DFT results

Crystal	Symmetry	Case	Theory	Remark	Result	measured
cobalt monoboride	Pnma	-	PBE0	-	lattice constant a 5.041 Å; lattice constant b 3.051 Å; lattice constant c 3.854 Å	a = 5.25, b = 3.042, c = 3.956 Å (powder X-ray diffraction, on the paper's own axes)
β-Ag₈SnSe₆	-	geometry optimized with r2SCAN	PBE0	it relaxed far from the starting structure	calculated band gap 1.4 eV	band gap = 0.82 eV